{"compound": "Pt6GeSi2", "space_group": "Fmmm", "system": "ε_biax = +0.8% in the (001) plane", "method": "rSCAN", "computed bandgap energy [eV]": 0.00}
{"compound": "fcc Rh", "system": "ε_biax = +2% in the (110) plane", "method": "HSE06 hybrid DFT", "computed bandgap energy [eV]": 0.00, "measured": "unstrained Rh (Fm-3m): band gap = 0 eV (a metal, no gap)"}
{"compound": "C8H5FN2O6", "space_group": "P-1", "method": "HSE06+D3(BJ)", "computed bandgap energy [eV]": 3.93}
{"compound": "NiCuO2", "space_group": "Pmmm", "system": "uniaxial [010] strain of -0.5%", "method": "DFT (PBEsol)", "computed bandgap energy [eV]": 0.00, "measured": "NiCuO2 (phase not stated): band gap = 2.4 eV (sol-gel film, grain size 115 nm)"}
{"compound": "Bi3SbTe6", "space_group": "R-3m", "system": "R-3m order with 17% unlike pairs", "method": "rev-vdW-DF2", "computed bandgap energy [eV]": 0.18}
{"compound": "ordered PdSe0.875S0.125", "space_group": "P1", "method": "DFT (PBEsol)", "computed bandgap energy [eV]": 0.00}
{"compound": "SnAg2", "space_group": "Cmcm", "method": "r2SCAN meta-GGA", "computed bandgap energy [eV]": 0.00}
{"compound": "SnBa2O4", "space_group": "Fddd", "method": "DFT-LDA", "computed bandgap energy [eV]": 2.58}
{"compound": "NaS", "space_group": "Cmce", "system": "+1.5% shear strain between [100] and [010]", "method": "vdW-DF-cx", "computed bandgap energy [eV]": 1.78}
{"compound": "Li8Ge", "space_group": "I4/mmm", "method": "HSE06 hybrid DFT", "computed bandgap energy [eV]": 0.00}
{"compound": "alpha-MoO3", "system": "ε_biax = -0.8% in the (100) plane", "method": "DSH", "computed bandgap energy [eV]": 3.73, "measured": "unstrained MoO3 (orthorhombic alpha-MoO3, Pnma): band gap = 3.2 eV"}
{"compound": "Y8Te3", "space_group": "R-3m", "method": "r2SCAN meta-GGA", "computed bandgap energy [eV]": 0.00}
{"compound": "ordered PbHgSe0.5Te1.5", "space_group": "Cm", "method": "sX-LDA", "computed bandgap energy [eV]": 0.39}
{"compound": "MoLa2O6", "space_group": "I-42m", "system": "P = 6 GPa", "method": "HSE06 hybrid DFT", "computed bandgap energy [eV]": 4.87, "measured": "MoLa2O6 (I-42m) at ambient pressure: band gap = 3.65 eV (powder, absorption edge from reflection spectrum)"}
{"compound": "C16H4F6N2S2", "space_group": "P-1", "method": "DD-RSH-CAM", "computed bandgap energy [eV]": 4.36}
{"compound": "SnHfTe4", "space_group": "C2/m", "method": "HSE06+D3(BJ)", "computed bandgap energy [eV]": 0.00}
{"compound": "Zr4PdPt3Ge4", "space_group": "Pm", "method": "r2SCAN meta-GGA", "computed bandgap energy [eV]": 0.00}
{"compound": "Ni3CoTa4Si4", "space_group": "Pmm2", "method": "HISS", "computed bandgap energy [eV]": 0.00}
{"compound": "F", "space_group": "Cmce", "method": "DFT-LDA", "computed bandgap energy [eV]": 2.27}
{"compound": "Sn3Hf2Te10", "space_group": "P-3m1", "method": "DFT-LDA", "computed bandgap energy [eV]": 0.00}
{"compound": "LaNiSn2", "space_group": "Cmcm", "system": "+0.8% biaxial strain in the (001) plane", "method": "DFT (PBEsol)", "computed bandgap energy [eV]": 0.00}
{"compound": "NbCrPt14", "space_group": "P-1", "method": "HSE06 hybrid DFT", "computed bandgap energy [eV]": 0.00}
{"compound": "Hg3Zn3S5Se", "space_group": "P1", "method": "EV93", "computed bandgap energy [eV]": 1.12}
{"compound": "CdTl2GeO4", "space_group": "I-4", "method": "DD-RSH-CAM", "computed bandgap energy [eV]": 3.38}